We ran PBE+D3(BJ) on a sheet of GeSSe [P2/m] (2 layers) and found that its calculated E_gap is 0.00 eV.
When the (001) surface of YbTe [Fm-3m] (6.2 Å film) is calculated with r2SCAN+D4 (remark: 4f levels left out), the conduction band minimum below the vacuum level is 2.86 eV.
We ran r²SCAN on neutral As on the P site in As1 P1 Pd2 Sr1 [I4mm, No. 107] (supercell size: 25 atoms) and found that its electronic DOS in a window of about ±0.4 eV centered on the Fermi energy is 0.399 states/eV per atom.
We ran DFT-LDA on Zr-site Hf in Si4 Ti3 Zr1 [Pm, No. 6] (1-in-4 replacement) and found that its unit-cell edge length a is 5.020 Å, its b is 3.632 Å, its c lattice constant is 6.550 Å, its average bond length at the dopant site (7 nearest neighbors) is 2.671 Å and its change in average atomic volume is -0.292 %.
When an isolated sheet of Ga2 Se1 Te1 [P63mc, No. 186] (3-layer) is calculated with HSE06@PBE (remark: doubtful), the conduction band minimum below the vacuum level is 4.50 eV.
When the (10-10) facet of epsilon-TaN [P-62m, No. 189] (d_slab = 16.4 Å) is calculated with GGA-PBEsol, the average nearest-neighbor distance is 2.073 Å, the separation of the film's two opposite outermost atomic planes is 14.59 Å and the shortest interatomic distance is 2.033 Å.
When a neutral Mo vacancy (6-fold site) in B2 Mo3 [P4/mbm, No. 127] (supercell size: 30 atoms) is calculated with GGA-PBE, the electronic DOS in a window of about ±0.4 eV centered on the Fermi energy is 0.513 states/eV per atom.
We ran GGA-PBE on a neutral Se vacancy (site 1 of 2) in Ge6 S3 Se2 Te1 [P3m1, No. 156] (supercell size: 36 atoms) and found that its calculated E_LUMO − E_HOMO is 0.000 eV.
Experimentally, undoped In2 S3 (I41/amd) has a band gap of 2.1 eV. We ran HSE06@PBE on In-site Al (5-fold site) in In2 S3 [P61, No. 169] (1-in-12 replacement) and found that its calculated width of the largest electronic gap close to EF is 2.713 eV and its calculated E_LUMO − E_HOMO is 2.713 eV.
When the (11-20) facet of Al2 Hf1 O6 Pb1 [P-3m1, No. 164] (d_slab = 7.0 Å) is calculated with GGA-PBE, the calculated minimum vertical band gap is 1.789 eV.
Measurements on LiNbO3 (R3c) find a volume of 10.61 Å³/atom (293 K, diffraction). When trigonal LiNbO3 is calculated with r²SCAN, the volume is 10.6 A^3/atom.
When NbAl3 (DO22, I4/mmm) is measured, the density is 4.5 g/cm³ (approximate). When D022 NbAl3 is calculated with GGA-PBE, the volumetric mass density is 4.513 g cm⁻³, the average nearest-neighbor distance is 2.723 Å and the average distance from Al to its 12 nearest neighbors is 2.835 Å.
We ran HSE on the (100) facet of Al5 As4 P1 [I-4m2, No. 119] (d_slab = 8.0 Å) and found that its ionization energy is 5.90 eV.
Experiment gives GaTe (P63/mmc) a = 4.06, c = 16.96 Å (GaS type). Experiment gives GaTe (monoclinic, C2/m) a density of 5.44 g/cm³. When hexagonal GaTe is calculated with PBE+D3(BJ), the unit-cell edge length a is 4.084 Å, the c lattice constant is 16.64 Å, the volumetric mass density is 5.454 g cm⁻³, the average nearest-neighbor distance is 2.563 Å and the average spacing between adjacent layers is 8.320 Å.
We ran SevenNet-0 (machine-learned potential) on the (001) facet of B20 MnSi (d_slab = 4.5 Å) (remark: doubtful) and found that its γ_surf is 1.69 J/m2.
When a sheet of Bi3SbTe6 [Cm] (2 layers) is calculated with PBEsol+D3(BJ) (remark: doubtful), the conduction band minimum below the vacuum level is 4.42 eV.